First-principles data

crystal, space group, system, expt., theory, remark, result
CdLaAsSe, P3m1, -, -, r2SCAN+rVV10, -, calculated least direct gap 1.93 eV
(110) Be8BCl3F16 surface, Pmm2, -, -, r²SCAN, -, surface energy 0.34 J/m2
Al6Co3KSi2, P4mm, -, -, r²SCAN, -, volume 15.4 Å³/atom
(001) Mo3NiF20 surface, P-1, -, -, r2SCAN+U+rVV10, about 0.7 eV less on a face of like energy, semilocal ionisation energy 9.76 eV; semilocal electron affinity 7.85 eV
In4SbAsP2, I-4, -, -, r2SCAN+rVV10, -, bulk modulus 61 GPa
UCe6O12, R-3, -, -, r²SCAN, -, shear modulus 59 GPa; Young's modulus 156 GPa
(11-1) Tb2KI7 surface, C2/m, against: Si, -, "band alignment (HSE06, as a correction to r2SCAN+rVV10)", about 0.8 eV more on a face of like energy; 4f levels left out, barrier for electrons from silicon by HSE06 at the most stable face 1.12 eV
FeDySi, P4/nmm, -, -, r²SCAN, -, shear modulus 50 GPa; Young's modulus 127 GPa
nitrous oxide, Pnma, -, -, optB86b-vdW, -, net magnetic moment 0.00 μB/atom
W8Ta3N18, Amm2, -, -, r²SCAN, -, density 12.05 g/cm³; energy above competing phases 64 meV/atom; cohesive energy 6.67 eV/atom; states at Fermi level 0.22 per eV per atom
GaInPd2, P4/mmm, -, -, r²SCAN, -, density 10.31 g/cm³; energy above competing phases 49 meV/atom; cohesive energy 3.93 eV/atom; states at Fermi level 0.36 per eV per atom
(10-11) SnTiO3 surface, R3m, -, -, r²SCAN, may be polar, surface energy 0.73 J/m2
AlCo2Sc3, Fd-3m, -, -, r²SCAN, -, largest atomic moment 1.23 μB; magnetisation 0.00 T; size of the spin polarisation at Fermi level 0.00 %; lead of parallel spins over the best other order -21 meV per magnetic atom
manganese bismuth selenide, C2/m, -, -, r2SCAN+rVV10, -, density 7.09 g/cm³; energy above competing phases 1 meV/atom; cohesive energy 3.34 eV/atom
Ag2Sm3Ba2NaO10, Amm2, -, -, HSE, 4f levels left out, calculated least direct gap 2.24 eV; calculated band gap with spin-orbit coupling 2.24 eV
FeGd2N3, Immm, neutral N vacancy, -, r²SCAN, -, change of the net moment by a vacancy 0.00 μB
ULi4O5, I4/m, -, -, r²SCAN, -, density 5.78 g/cm³; energy above competing phases -21 meV/atom; cohesive energy 5.31 eV/atom
(010) wolframite-type zinc tungstate surface, -, -, -, r²SCAN, -, surface energy 0.47 J/m2
thallium(III) phosphate, I41/amd, -, TlPO4 (Cmcm): volume = 12.73 Å³/atom (diffraction), r2SCAN+rVV10, -, volume 11.9 Å³/atom
Cu2NiSr3, Cmcm, -, -, r²SCAN, -, volume 30.4 Å³/atom
lead(II) oxide, P4/ncc, -, "PbO (P4/nmm): smallest direct gap = 2.84 eV (300 K, optical absorption); PbO (phase not stated): band gap = 2.8 eV, density = 9.5 g/cm³ (given as specific gravity)", HSE06+D3, -, calculated least direct gap 2.71 eV; calculated band gap with spin-orbit coupling 2.63 eV; density 8.59 g/cm³; energy above competing phases 52 meV/atom
(001) In17Li3N18 surface, Pm, -, -, r²SCAN, -, surface energy 0.76 J/m2
Mo6ThS8, R-3, -, -, HSE, -, calculated band gap 1.37 eV
Os4Ta3Li, R-3m, -, -, r²SCAN, -, density 17.83 g/cm³; energy above competing phases 12 meV/atom; cohesive energy 7.63 eV/atom; states at Fermi level 0.08 per eV per atom
Sr3Cl2F4, I4/mmm, -, -, r²SCAN, -, bulk modulus 59 GPa
SnGeO4, Pbcn, "gap: HSE06, wavelength: 589, thickness: 500", -, r2SCAN with independent particles and HSE06's gap, -, spread of the onset of absorption between polarisations 0.52 eV; absorption coefficient at 589 nm 0.00 per μm; limiting solar efficiency of a film 500 nm thick 0.6 %; electronic permittivity by independent particles 3.75; Abbe number 37.2
Zr2GeSeS4, R3m, -, -, HSE, -, calculated band gap 1.05 eV
PaAgO3, R-3c, -, -, r2SCAN+rVV10, -, volume 14.7 Å³/atom
Nb2Hf3Sb3, P4/nmm, -, -, r²SCAN, -, mean surface energy of the equilibrium shape 0.88 J/m²; share of the equilibrium shape on its main form of face 51 %; flatness of the equilibrium shape 2.33; elongation of the equilibrium shape 1; sphericity of the equilibrium shape 0.79; formation energy of a 5 nm particle -0.305 eV per atom
aluminum monotelluride, P63/mmc, -, -, DD-RSH-CAM with spin-orbit coupling, -, calculated band gap 1.63 eV
Li3Mn2Al3O8, R-3m, -, -, r2SCAN+U, -, density 3.90 g/cm³; energy above competing phases 91 meV/atom
ScZr2Al, P4/mmm, -, -, r²SCAN, -, bulk modulus 89 GPa